{"compound": "Sb4As3Se", "space_group": "Pm", "method": "r2SCAN+rVV10", "ΔEf [eV per atom]": 0.0}
{"compound": "FeRh5Ga4", "space_group": "P4/mmm", "method": "r²SCAN", "ΔEf [eV per atom]": -0.6}
{"compound": "Cs2NaGdCl6 double perovskite", "method": "r²SCAN", "ΔEf [eV per atom]": -2.5, "experiment": "formation enthalpy -2380 kJ/mol (ideal cryolite (elpasolite), cubic, single crystal, 298 K, solution calorimetry with thermochemical cycle)"}
{"compound": "Ce5Zr3O16", "space_group": "C222", "method": "r2SCAN+rVV10", "ΔEf [eV per atom]": -3.7}
{"compound": "NbTe2", "space_group": "P63/mmc", "method": "r2SCAN+D4", "ΔEf [eV per atom]": -0.6}
{"compound": "AuScO2", "space_group": "P63/mmc", "method": "r2SCAN+U+rVV10", "ΔEf [eV per atom]": -2.5}
{"compound": "MgNiIn4", "space_group": "I4/mcm", "method": "r²SCAN", "ΔEf [eV per atom]": -0.1}
{"compound": "HfTi7N8", "space_group": "Fm-3m", "method": "r²SCAN", "ΔEf [eV per atom]": -1.9}
{"compound": "La3Pd2Tl3", "space_group": "P-62m", "method": "r2SCAN+rVV10", "ΔEf [eV per atom]": -0.7}
{"compound": "Cu17Sn2", "space_group": "R-3m", "method": "r2SCAN+rVV10", "ΔEf [eV per atom]": 0.1}
{"compound": "Sr2CeO4", "space_group": "Pbam", "method": "r²SCAN", "ΔEf [eV per atom]": -3.3}
{"compound": "Ba3Tl2", "space_group": "I4/mmm", "method": "rev-vdW-DF2", "ΔEf [eV per atom]": -0.4}
{"compound": "Co2CuGe2", "space_group": "Pmma", "method": "r²SCAN", "ΔEf [eV per atom]": -0.1}
{"compound": "Mn3Fe8Si5", "space_group": "Pm-3m", "method": "r²SCAN", "ΔEf [eV per atom]": -0.2}
{"compound": "Cd4OS3", "space_group": "Pmn21", "method": "r2SCAN+rVV10", "ΔEf [eV per atom]": -0.9}
{"compound": "AlGeSe3", "space_group": "R-3", "method": "r2SCAN+D4", "ΔEf [eV per atom]": -0.6}
{"compound": "Mg2HgTe3", "space_group": "Cmc21", "method": "r2SCAN+rVV10", "ΔEf [eV per atom]": -0.7}
{"compound": "Ti3Te4", "space_group": "C2/m", "method": "r²SCAN", "ΔEf [eV per atom]": -0.9}
{"compound": "Fe3Al2Si4", "space_group": "Cmcm", "method": "r²SCAN", "ΔEf [eV per atom]": -0.3}
{"compound": "Sr15PbGe16O48", "space_group": "Fm-3m", "method": "r2SCANh", "ΔEf [eV per atom]": -2.4}
{"compound": "KPt3Ga2", "space_group": "P6/mmm", "method": "r²SCAN", "ΔEf [eV per atom]": -0.6}
{"compound": "Tl3ZnCl5", "space_group": "I4/mcm", "method": "HSEsol", "ΔEf [eV per atom]": -1.1}
{"compound": "In8Ir(PF6)7F6", "space_group": "P-1", "method": "r²SCAN", "ΔEf [eV per atom]": -2.5}
{"compound": "Cs2Pd2Sb", "space_group": "R-3m", "method": "r2SCAN+rVV10", "ΔEf [eV per atom]": -0.4}
{"compound": "Al2Se3", "space_group": "Cc", "method": "r2SCAN+rVV10", "ΔEf [eV per atom]": -1.0, "experiment": "formation enthalpy -566.8 kJ/mol (powder, 298 K, tabulated standard enthalpy of formation)"}
{"compound": "Bi6MoO12", "space_group": "R-3", "system": "no spin", "method": "r²SCAN", "ΔEf [eV per atom]": -1.5}
{"compound": "Y8Ge3Te4Se", "space_group": "R-3m", "method": "r2SCAN+rVV10", "ΔEf [eV per atom]": -1.6}
{"compound": "NbV3O8", "space_group": "Cm", "method": "r2SCAN+U", "ΔEf [eV per atom]": -2.6}
{"compound": "Zr5Ge3", "space_group": "P63/mcm", "method": "GGA-PBEsol", "ΔEf [eV per atom]": -0.9}
{"compound": "Zr2CoCuGe2", "space_group": "P3m1", "method": "r2SCAN+rVV10", "ΔEf [eV per atom]": -0.7}
{"compound": "Ti4Co3Ni9", "space_group": "P-6m2", "method": "r²SCAN", "ΔEf [eV per atom]": -0.4}
{"compound": "CsNdZnTe3", "space_group": "Cmcm", "method": "r²SCAN", "ΔEf [eV per atom]": -1.3}